First-principles data

PW91 run on δ-Al₃Ni₂ finished: density of electronic states g(E) within roughly 0.2 eV on either side of the Fermi level = 0.261 states/eV per atom
SCAN run on Ga2TeSe (P-6m2) (remark: doubtful: it includes the strain energy of another functional's geometry) finished: formation enthalpy = -0.4 eV/atom
PBE run on Sn₂Rb₂H₅Br (P4/mmm), on the lattice of Rb2Pb2H5Br finished: avg. NN distance rNN = 2.509 angstrom, average Sn-site bond length (5 nearest neighbors) = 2.285 angstrom
PBE run on AlSc₅N₆ (C2/m), -1% biaxial strain in the (001) plane (remark: doubtful: the gap is so narrow that the bands may be crossed or inverted) finished: calculated lowest direct band-gap energy E_dir = 0.391 eV
PBE run on Ti2VCo3 (P3m1), at 6 GPa finished: total magnetic moment per atom = 0.2 μB/atom
PBEsol+U run on NiCrLa₂O₆ (R-3) finished: density of electronic states g(E) within roughly 0.2 eV on either side of the Fermi level = 0.497 states/eV per atom, spin polarization near the Fermi level = 100 %, largest atomic spin magnetic moment = 2.322 μ_B
PBEsol run on WHfN₂ (P-6) (remark: without LO-TO splitting) finished: highest-frequency Γ mode without LO–TO splitting = 724 cm⁻¹
PBE run on AgCo (R-3m), at 6 GPa finished: unit cell dimension a = 2.683 angstrom, c-axis length = 13.43 angstrom, crystallographic density Dx = 9.924 g/cm³, avg. NN distance rNN = 2.683 angstrom, minimum first-shell distance around Ag = 2.683 angstrom, d_max from Ag to its first coordination shell = 2.723 angstrom
SCAN run on boron suboxide (R-3m), -4.5% uniaxial strain along [0001] finished: calculated E_gap = 2.2 eV
PBE+U run on MnFeF5 (C2/c) finished: total magnetic moment per atom = 0.0 μB/atom
AM05 run on PbHgSeTe (R3m) finished: calculated E_gap = 0.0 eV
HSE06 run on NaCl-type barium sulfide, at 1 GPa finished: calculated lowest direct band-gap energy E_dir = 3.314 eV [measured: BaS (NaCl structure, Fm-3m) at ambient pressure: smallest direct gap = 3.94 eV (2 K, at X)]
PBE+U run on Bi₄Pd₃Eu₃ (I-43d) finished: total magnetic moment per atom = 0.0 μB/atom
Stillinger-Weber (force field) run on ZnCdSSe (R3m), +1% biaxial strain in the (0001) plane (remark: without LO-TO splitting) finished: highest-frequency Γ mode without LO–TO splitting = 418 cm⁻¹
TASK run on cubic K2PtBr6 (Fm-3m), +3.6% shear strain between [110] and [001] finished: harmonic average of the effective mass of holes over crystal directions = 1.221 mₑ
PBE run on rock-salt MnTe (Fm-3m) (remark: not the ground state) finished: density of electronic states g(E) within roughly 0.2 eV on either side of the Fermi level = 0.614 states/eV per atom, mean Fermi velocity ⟨vF⟩ = 5.362 10⁵ m/s, spin polarization near the Fermi level = -16.08 %, G_Hill = 29.37 GPa, VRH-averaged elastic modulus E = 72.37 GPa, elastic stiffness constant C11 = 102.1 GPa [measured: MnTe (F-43m): Young's modulus = 34 GPa (film, nanoindentation on the)]